Compound; Symmetry; Functional; Result; experiment
TlCa2SbTe4; Cmmm; HSE; theoretical minimum direct band gap 0.72 eV; -
BaZnO2; P3121, #152; HSE; theoretical minimum direct band gap 4.00 eV; -
MgSbAsO6; P312, #149; GGA-PBE; theoretical minimum direct band gap 2.51 eV; -
Sr3(BO3)2; R-3c; HSE; theoretical minimum direct band gap 6.32 eV; -
CaCO3; P6322, #182; HSE; theoretical minimum direct band gap 6.55 eV; -
BiI3; Imm2; r²SCAN+rVV10; theoretical minimum direct band gap 1.37 eV; BiI3 (R-3): smallest direct gap 1.96 eV (single crystal, spectroscopic ellipsometry)
AuOBr; C2/c, #15; HSE; theoretical minimum direct band gap 0.92 eV; -
Cs2AgPbCl5; Ima2, #46; r²SCAN; theoretical minimum direct band gap 3.15 eV; -
YThS4Br; Pmm2, #25; HSE; theoretical minimum direct band gap 3.04 eV; -
Sc2Se3; Fddd, #70; HSE; "theoretical minimum direct band gap 1.48 eV; theoretical density 4.48 g/cc; formation energy with respect to competing phases -120 meV/atom"; band gap 2.13 eV, density 4.55 g/cm³ (Sc2S3 type, orthorhombic, 298 K)
KCO3; P-1, #2; GGA-PBEsol; theoretical minimum direct band gap 4.41 eV; -
Li5AuN2; P6/mmm, #191; HSE; theoretical minimum direct band gap 1.67 eV; -
Ba3CaTi4O12; Amm2, #38; HSE; theoretical minimum direct band gap 3.46 eV; -
RbBaInAs2; C2/m, #12; HSE; "theoretical minimum direct band gap 1.78 eV; theoretical density 4.69 g/cc; formation energy with respect to competing phases 27 meV/atom"; -
RbBS2; R3m, #160; HSE; theoretical minimum direct band gap 3.89 eV; -
InAl3Sb4; I-42m; HSE; "theoretical minimum direct band gap 1.78 eV; theoretical band-gap energy (incl. SOC) 1.40 eV"; -